Simulation summary

crystal, symmetry, case, experiment, functional, remark, result
B3AlNP3, "Amm2, No. 38", -, -, DFT-PBEsol, -, atomic volume 11.7 Å3/atom
Hf6GeAs2, P-62m, "(10-10) surface, 18.7 Å film", -, hybrid DFT (HSE06), -, density of electronic states g(E) within roughly 0.2 eV on either side of the Fermi level 0.416 states/eV per atom
ScHfZr6, "Amm2, No. 38", -, -, DFT (r2SCAN), -, cell parameter a 5.115 angstrom; unit-cell parameter b 6.502 angstrom; lattice constant c 11.24 angstrom
TaNb2C3, C2/m, -, -, DFT (r2SCAN), -, cell parameter a 5.481 angstrom; unit-cell parameter b 9.493 angstrom; lattice constant c 5.482 angstrom
Ti2Ni3Cu3(10-10) surface, "R32, No. 155", t_film = 9.8 Å, -, SOGGA, doubtful: it includes the strain energy of another functional's geometry, surface energy γ 2.43 J m-2
WMoRu5Co, Amm2, "Ga substituting for Co, 1 in 4", -, DFT-PBEsol, -, density of electronic states g(E) within roughly 0.4 eV on either side of the Fermi level 0.828 states/eV per atom
La2Rh2Au(100) surface, "P4/mbm, No. 127", t_film = 11.1 Å, -, N12, -, WF 2.52 eV
CoSn4(010) surface, "Ccce, No. 68", t_film = 5.7 Å, -, DFT (LDA), doubtful, density of electronic states g(E) within roughly 0.2 eV on either side of the Fermi level 0.669 states/eV per atom
Y3Ag3Si2Ge, "P-62m, No. 189", -, -, vdW-DF, doubtful: it includes the strain energy of another functional's geometry, heat of formation -0.56 eV per atom
TaWN2(110) surface, "Cmc2_1, No. 36", t_film = 8.1 Å, -, r2SCAN+SOC, doubtful: it includes the strain energy of another functional's geometry, surface energy γ 2.33 J m-2
AuSn2Sb, R3m, "(11-20) surface, 4.1 Å film", -, DFT (r2SCAN), -, nearest-neighbor distance averaged over all atoms 2.780 angstrom; film thickness measured between the outermost atomic centers 3.143 angstrom; closest atom–atom distance 2.743 angstrom
Na2Li2PtO4, Cm, -, -, DFT-PBEsol, -, atomic volume 11.9 Å3/atom
CoPdNi2, "R3m, No. 160", -, -, DFT-PBEsol, -, atomic volume 11.6 Å3/atom
Zr2PtGe, -, "(010) film, about 8 Å thick (on the ordered crystal's own axes)", -, hybrid DFT (HSE06), -, density of electronic states g(E) within roughly 0.2 eV on either side of the Fermi level 0.502 states/eV per atom
TaW3S2Se6, "Pmm2, No. 25", "Te on the Se site (Te_Se) (site 1 of 3), 1/12 substitution", -, DFT (r2SCAN), -, density of electronic states g(E) within roughly 0.4 eV on either side of the Fermi level 0.321 states/eV per atom
Rb2CdZn2S4(010) surface, "C2/m, No. 12", t_film = 3.9 Å, -, r2SCAN+D4, -, surface energy γ 0.42 J m-2
BiInSb2Se6, Cm, "sheet, 2 layers", -, r2SCAN+D4, -, CBM effective mass 0.16 m_e
B5N3P2, "Imm2, No. 44", "Si on the B site (Si_B) (next to 4 N), 1/35 substitution", -, r2SCAN+rVV10, -, computed energy separation between the highest filled and lowest empty states 0.000 eV
chalcopyrite CdGeP2, "I-42d, No. 122", "Br on the P site (Br_P), 1/16 substitution", -, DFT (LDA), doubtful: it includes the strain energy of another functional's geometry, substitutional energy 0.45 eV
LaTaO4, Cmc21, "Bi substituting for Ta, 1 in 4", -, hybrid DFT (HSE06), -, "cell parameter a 3.971 angstrom; unit-cell parameter b 14.89 angstrom; lattice constant c 5.654 angstrom; ⟨d_NN⟩ (dopant site, 6-fold coordination) 2.067 angstrom; relative variation of the volume per atom 1.750 %"
ordered In0.5Al0.5Se(001) surface, "C2/c, No. 15", t_film = 7.4 Å, -, DFT (r2SCAN), -, conduction band minimum below the vacuum level 3.51 eV
ordered IrAsTe0.25Se0.75, "R3, No. 146", -, -, vdW-DF2, -, atomic volume 20.9 Å3/atom
UNCl(100) surface, "P4/nmm, No. 129", t_film = 7.6 Å, -, DFT-PBEsol, -, maximum site-projected spin moment 1.603 μB
Sr5Si4, -, "(010) film, about 7 Å thick, with Ba for the outermost Sr", -, DFT-PBEsol, -, computed energy band gap 0.00 eV
PtBr2I2, Cmmm, "Se substituting for I, 1 in 10", -, HLE17, -, total magnetization of the cell 0.997 μB; maximum site-projected spin moment 0.635 μB
NiCu5(11-20) surface, "P-3m1, No. 164", t_film = 7.5 Å, -, r2SCAN+rVV10, doubtful: it includes the strain energy of another functional's geometry, surface energy γ 2.28 J m-2
ordered InP0.5As0.25Sb0.25, "Pmm2, No. 25", "Bi on the P site (Bi_P) (site 3 of 3), 1/8 substitution", -, MACE-MPA-0 (machine-learned potential), -, substitutional energy 0.60 eV
hexagonal perovskite Ba5Ta4O15, -, -, "volume 14.29 Å³/atom (298 K, diffraction)", hybrid DFT (HSE06), -, atomic volume 14.3 Å3/atom
Pb2SeTe, I41/amd, "(101) surface, 11.2 Å film", -, DFT (r2SCAN), -, VBM depth below vacuum 4.64 eV
Zr5S2(001) surface, "C2/c, No. 15", t_film = 12.7 Å, -, r2SCAN+SOC, -, density of electronic states g(E) within roughly 0.2 eV on either side of the Fermi level 0.765 states/eV per atom
AgNiS2, P63/mmc, -, -, hybrid DFT (HSE06), -, computed energy band gap 0.00 eV
Bi2Te2Se(100) surface, "P2_1/m, No. 11", t_film = 12.3 Å, bulk Bi2Te2Se (R-3m): band gap 0.3 eV, hybrid DFT (HSE06), -, computed smallest valence-to-conduction band gap at the same k-point 0.944 eV